Crystal; Symmetry; System; Method; Remark; Result; expt.
monoclinic ordered Hg0.5Zn0.5S; Cm, monoclinic; +1.6% isotropic strain within the (001) plane; r2SCAN; -; electron effective mass m* 0.11 mₑ; -
breathing pyrochlore CuGaCr4S8; -; +1% strain applied along the [111] axis; PBE; -; magnetization M 0.85 μB/atom; -
β-silicon nitride; -; P63/m starting geometry; r2SCAN; doubtful: it includes the strain energy of another functional's geometry; energy difference ΔE with respect to the I-43d phase -97.57 meV atom⁻¹; -
tetragonal Zr2CN; P4/mmm, tetragonal; +1.5% strain applied along the [001] axis; MACE-MPA-0 (machine-learned potential); -; volume 12.7 A^3/atom; -
trigonal tin nitride; P31c, trigonal; -; PBE; -; volume 17.4 A^3/atom; -
hexagonal ordered Ta0.25Nb0.75N; P-6m2, hexagonal; +0.5% isotropic strain within the (10-10) plane; MACE-MPA-0 (machine-learned potential); -; volume 10.9 A^3/atom; -
cubic sodium; Im-3m, cubic; -; PBE+D4; -; "single-crystal elastic constant C44 6.37 GPa; isotropic Poisson ratio (VRH) 0.338"; C44 4.3 GPa (single crystal, 298 K), Poisson's ratio 0.342 (bcc)
orthorhombic La2Co3; Cmce, orthorhombic; biaxially strained by +2% in the (001) plane, cell otherwise fixed; PBE; -; "average nearest-neighbor distance 2.657 Å; shortest Co nearest-neighbour distance 2.432 Å; distance from Co to its farthest first-shell neighbor 2.467 Å"; -
fluorite-type lanthanum dihydride; Fm-3m, cubic; +0.75% strain applied along the [001] axis; PET-OMAD-S (machine-learned potential); -; volume 14.6 A^3/atom; unstrained LaH2 (Fm-3m): volume 15.17 Å³/atom (diffraction)
tetragonal ordered Ni3Ga0.5Al0.5; P4/mmm, tetragonal; -; PBEsol; doubtful: the average over energy may be far from the value at the Fermi level itself, and can even change the other way; DOS within ~0.2 eV of EF 0.907 states/eV per atom; -
orthorhombic ZrPtSi; Pnma, orthorhombic; -; PBEsol; -; volume 16.1 A^3/atom; volume 16.17 Å³/atom (295 K, diffraction)
hexagonal MgHfSi; P63/mmc, hexagonal; -; MACE-MPA-0 (machine-learned potential); -; E_form -0.21 eV/atom; -
tetragonal ZrLiSiAs; P4/nmm, tetragonal; -; PBEsol; -; E_form -0.86 eV/atom; -
monoclinic ordered PtS0.75Se0.75Te0.5; Pm, monoclinic; -; PBE+D3(BJ); -; DOS within ~0.4 eV of EF 0.256 states/eV per atom; -
hexagonal manganese telluride; P63/mmc, hexagonal; -; PBEsol; doubtful; unit-cell edge length c 6.190 Å; a = 4.12, c = 6.7 Å (NiAs type, composition may deviate from nominal)
orthorhombic MnCoPdNi; Pmmm, orthorhombic; -2% isotropic strain within the (100) plane; LDA; -; calculated bandgap 0.00 eV; -
HfTiV2O8; P2; -; PBE; -; "shortest V nearest-neighbour distance 1.907 Å; distance from V to its farthest first-shell neighbor 1.987 Å"; -
tetragonal GdIr4B4; P42/n, tetragonal; -; PBE+U; -; magnetization M 0.79 μB/atom; -
LiBaTiNbO6; F-43m; -; PBEsol; -; electron effective mass m* 0.47 mₑ; -
hexagonal Ru4SiPb; P-6m2, hexagonal; -; SevenNet-l3i5 (machine-learned potential); -; "single-crystal elastic constant C11 186.8 GPa; single-crystal elastic constant C12 304.6 GPa; single-crystal elastic constant C13 178.9 GPa; single-crystal elastic constant C33 406.7 GPa; single-crystal elastic constant C44 -30.12 GPa"; -
monoclinic FeCuB8; C2/m, monoclinic; -; PBE; -; volume 7.9 A^3/atom; -
ScNbO4; P-4m2; -; HSEsol; -; calculated bandgap 3.19 eV; ScNbO4 (monoclinic wolframite-type, P2/c): band gap 4.8 eV (powder, UV-vis diffuse reflectance)
CuAu-type In0.5Ga0.5As; -; -; LDA; -; volume 24.9 A^3/atom; -
Hf3Ta2Se8Te2; P3m1; at 2 GPa; PBE; -; DOS within ~0.4 eV of EF 0.370 states/eV per atom; -